{"compound": "ZrPdTe2S2", "space_group": "P2/m", "method": "AM05", "density of electronic states g(E) within roughly 0.2 eV on either side of the Fermi level [states/eV per atom]": 0.322}
{"compound": "Ti2ZrHf2N5", "space_group": "Imm2, no. 44", "system": "+1.6% biaxial strain in the (100) plane", "method": "DFT (r2SCAN)", "density of electronic states g(E) within roughly 0.2 eV on either side of the Fermi level [states/eV per atom]": 0.397, "strain-induced change in total energy [meV/atom]": 9.489, "average in-plane stress (tensile positive) [GPa]": 8.697}
{"compound": "Pb3Si3N8", "space_group": "R3", "method": "PET-OMat-S (machine-learned potential)", "atomic volume [Å^3/atom]": 13.2}
{"compound": "NbAgS3", "space_group": "R3c, no. 161", "method": "DFT-PBEsol", "mass density [g/cm^3]": 5.025, "mean nearest-neighbour (NN) spacing [angstrom]": 2.364, "lattice parameter a [angstrom]": 6.339, "c-axis lattice parameter [angstrom]": 16.92, "mean distance between the silver site and the 6 closest atoms [angstrom]": 2.620}
{"compound": "NbPb2ScO6", "space_group": "Amm2, no. 38", "system": "-4.5% biaxial strain in the (100) plane", "method": "DFT-PBE", "lattice parameter a [angstrom]": 8.377, "b-axis lattice constant [angstrom]": 5.624, "c-axis lattice parameter [angstrom]": 5.752, "mass density [g/cm^3]": 7.944, "mean nearest-neighbour (NN) spacing [angstrom]": 2.043, "shortest Sc nearest-neighbour distance [angstrom]": 1.974}
{"compound": "cotunnite-type calcium hydride", "system": "-2.4% biaxial strain in the (010) plane", "method": "WC", "remark": "doubtful", "m_h* (harmonic average over directions) [m_0]": 2.175}
{"compound": "Co2RhAl", "space_group": "R-3m, no. 166", "method": "DFT-PBEsol", "mass density [g/cm^3]": 8.628, "mean nearest-neighbour (NN) spacing [angstrom]": 2.492, "lattice parameter a [angstrom]": 2.618, "c-axis lattice parameter [angstrom]": 24.11, "mean distance between the aluminum site and the 12 closest atoms [angstrom]": 2.544}
{"compound": "rock-salt TiN", "space_group": "Fm-3m", "lab value": "C44 163 GPa (cubic), Poisson's ratio 0.19 (polycrystal, 298 K), longitudinal speed of sound 9.4 km/s (Brillouin scattering), transverse speed of sound 5.72 km/s (Brillouin scattering), Debye temperature 636 K (B1, calorimetric, computed per mole of metal atoms only, low-temperature specific heat)", "method": "DFT-PBE", "elastic modulus C44 [GPa]": 166.9, "Poisson's ratio (Voigt–Reuss–Hill average)": 0.223, "longitudinal sound speed in the polycrystalline material [km/s]": 9.956, "transverse sound velocity v_t of the polycrystalline aggregate [km/s]": 5.947, "Debye temperature derived from elastic moduli [K]": 922.8}
{"compound": "Co2V", "space_group": "P-3m1, no. 164", "method": "DFT-PBEsol", "total DOS at the Fermi energy [states/eV per atom]": 1.363, "mean Fermi speed [10⁵ m/s]": 2.655, "spin polarization P close to the Fermi level [%]": -23.31, "maximum atom-resolved spin moment [μB]": 0.808}
{"compound": "CsGeI2Br", "space_group": "P4/mmm, no. 123", "method": "r2SCAN+D3(BJ)", "atomic volume [Å^3/atom]": 38.8}
{"compound": "ZnMgGe2O6", "space_group": "R3, no. 146", "method": "MACE-MPA-0 (machine-learned potential)", "atomic volume [Å^3/atom]": 10.2}
{"compound": "GeSi3", "space_group": "C2, no. 5", "system": "-3% biaxial strain in the (001) plane", "method": "DFT-PBE", "strain-induced change in total energy [meV/atom]": 20.29, "average in-plane stress (tensile positive) [GPa]": -4.904}
{"compound": "ReWSe4", "space_group": "P-6m2, no. 187", "method": "rev-vdW-DF2", "lattice parameter a [angstrom]": 3.306, "c-axis lattice parameter [angstrom]": 12.93, "mass density [g/cm^3]": 9.304, "mean nearest-neighbour (NN) spacing [angstrom]": 2.540}
{"compound": "AlBiO3", "space_group": "P4mm, no. 99", "method": "PW91", "remark": "doubtful: it includes the strain energy of another functional's geometry", "formation energy [eV atom⁻¹]": -2.18}
{"compound": "enargite (Cu3AsS4)", "system": "+1.6% biaxial strain in the (001) plane", "lab value": "unstrained Cu3AsS4 (Pmn21): smallest direct gap 1.44 eV (optical and photocurrent spectra)", "method": "PBEsol0", "calculated minimum direct energy gap [eV]": 1.604}
{"compound": "AgNaS", "space_group": "Pnma, no. 62", "method": "SevenNet-0 (machine-learned potential)", "lowest optical phonon frequency at Γ (imaginary shown as negative) [1/cm]": 28.33}